Simulation summary

Experiment gives In0.5Al0.5P (zincblende random alloy, F-43m) a smallest direct gap of 2.6 eV (film, low-temperature optical absorption). With HSE06, we obtain for InAlP2 in Pmn21 a calculated direct band gap of 2.290 eV.

Calculations on BaSrPH in P6<sub>3</sub>mc with r²SCAN yield a calculated direct band gap of 2.200 eV.

Measurements on unstrained InSe (rhombohedral, R3m) find a smallest direct gap of 1.35 eV. With r²SCAN+rVV10, we obtain for gamma-indium monoselenide in R3m (+3.38% shear strain between [1-100] and [11-20]) a calculated direct band gap of 0.790 eV.

With evGW@r²SCAN, we obtain for AuAlSe<sub>2</sub> (gold aluminum selenide) in P4<sub>2</sub>/m a calculated direct band gap of 5.020 eV.

With HSE12s, we obtain for RbNaLiAs (rubidium sodium lithium arsenide) in R3m a calculated direct band gap of 0.479 eV.

With N12-SX, we obtain for TeSeO6 in R-3 (-1.2% uniaxial strain along [0001]) a calculated direct band gap of 2.805 eV.

In the lab, Mg0.5Zn0.5O (alloy, P63mc) shows a band gap of 4.5 eV (film). With MS-B86bl, we obtain for ordered Mg<sub>0.5</sub>Zn<sub>0.5</sub>O in R3m (+1.2% biaxial strain in the (10-10) plane) a calculated direct band gap of 1.751 eV.

With PBEsol+U, we obtain for K2Na2MgZn3P4 in Fmm2 (+2% uniaxial strain along [100]) a calculated direct band gap of 1.075 eV.

Calculations on InAl<sub>2</sub>P<sub>2</sub>Sb in P3m1 (+2.4% biaxial strain in the (0001) plane) with r²SCAN (remark: doubtful: the gap is so narrow that the bands may be crossed or inverted) yield a calculated direct band gap of 0.139 eV.

In experiments on unstrained MgTa2O6 (P42/mnm), the band gap is 4.28 eV (absorption edge in optical transmission). With LDA, we obtain for magnesium tantalate in P4<sub>2</sub>/mnm (-3% biaxial strain in the (001) plane) a calculated direct band gap of 3.065 eV.

Experimentally, CaTiO3 (orthorhombic perovskite, Pnma) has a smallest direct gap of 3.5 eV (Gamma-Gamma, approximate). With SCAN0, we obtain for calcium titanate in R3c a calculated direct band gap of 5.562 eV.

In experiments on unstrained Mg3V2O8 (Cmce), the optical gap is 3.85 eV (fundamental absorption boundary, optical absorption). Calculations on magnesium orthovanadate in Cmce (+2.4% uniaxial strain along [001]) with mBEEF yield a calculated direct band gap of 3.665 eV.

Experiment gives MgWO4 (wolframite, monoclinic, P2/c) a band gap of 4.06 eV. Calculations on MgWO4 in Cmcm with vdW-DF-cx yield a calculated direct band gap of 4.642 eV.

Calculations on bismuth oxytelluride in I4/mmm (-0.8% biaxial strain in the (001) plane) with r²SCAN (remark: doubtful: the gap is so narrow that the bands may be crossed or inverted) yield a calculated direct band gap of 1.512 eV.

With HISS+SOC, we obtain for Cu<sub>2</sub>HgSnSe<sub>3</sub>Te in Cm (-1.5% biaxial strain in the (010) plane) (remark: doubtful) a calculated direct band gap of 0.478 eV.

Calculations on Sc2AlN3 in P-3m1 with HSE03 yield a calculated direct band gap of 2.857 eV.

Calculations on mercury(II) cyanamide in P2<sub>1</sub>/c (+1.5% biaxial strain in the (010) plane) with CAM-B3LYP yield a calculated direct band gap of 6.622 eV.

With DD-r²SCANH, we obtain for SnPtO<sub>4</sub> (tin platinum oxide) in I4<sub>1</sub>md a calculated direct band gap of 2.864 eV.

With PBEsol, we obtain for KTaSe<sub>2</sub> (potassium tantalum selenide) in P-6m2 a calculated direct band gap of 1.117 eV.

Calculations on ZnWO4 in P2/c (+1% uniaxial strain along [010]) with HSE06 yield a calculated direct band gap of 4.549 eV, a strain energy E<sub>s</sub> of 0.414 meV/atom and a σ<sub>uniaxial</sub> (tensile > 0) of 1.204 GPa.

With LDA, we obtain for Rb<sub>2</sub>CsNbO<sub>4</sub> (rubidium cesium niobium oxide) in I-42m a calculated direct band gap of 3.278 eV.

Measurements on BP (F-43m) find a smallest direct gap of 4.25 eV (film, photo- and electroreflectance). With HSE06, we obtain for wurtzite boron phosphide in P6<sub>3</sub>mc (-1.6% uniaxial strain along [0001]) a calculated direct band gap of 3.557 eV.

With HSE06, we obtain for LiAgP<sub>2</sub> (lithium silver phosphide) in C2/m a calculated direct band gap of 2.068 eV.

Calculations on Mg<sub>5</sub>AsP<sub>7</sub> in Cm with r²SCAN+D4 yield a calculated direct band gap of 0.923 eV.

With HSE06, we obtain for AgTaO3 in Pm-3m a calculated direct band gap of 3.732 eV.

With HSE06, we obtain for SrP (strontium phosphide) in Immm a calculated direct band gap of 1.102 eV.

With HSE06, we obtain for ordered Cd<sub>0.5</sub>Zn<sub>0.5</sub>S<sub>0.75</sub>Te<sub>0.25</sub> in Amm2 (at 4 GPa) a calculated direct band gap of 1.186 eV.

With SCAN0, we obtain for AlBP<sub>2</sub> in P3m1 (+1% uniaxial strain along [11-20]) a calculated direct band gap of 2.936 eV.

As measured, unstrained Sr3V2O8 (R-3m) has a band gap of 3.45 eV (powder, 295 K, UV-visible diffuse reflectance). With DD-RSH-CAM, we obtain for Sr3V2O8 in R-3m (-3.6% biaxial strain in the (0001) plane) a calculated direct band gap of 7.385 eV.

Measurements on MoTe2 (P63/mmc) find a smallest direct gap of 1.06 eV (spectroscopic ellipsometry). With LDA, we obtain for 2H-molybdenum ditelluride in P6<sub>3</sub>/mmc a calculated direct band gap of 0.995 eV.

With HISS, we obtain for lithium nitride in Pm-3m a calculated direct band gap of 3.158 eV.

With DSH, we obtain for KCdYF<sub>6</sub> (potassium cadmium yttrium fluoride) in P312 a calculated direct band gap of 11.52 eV.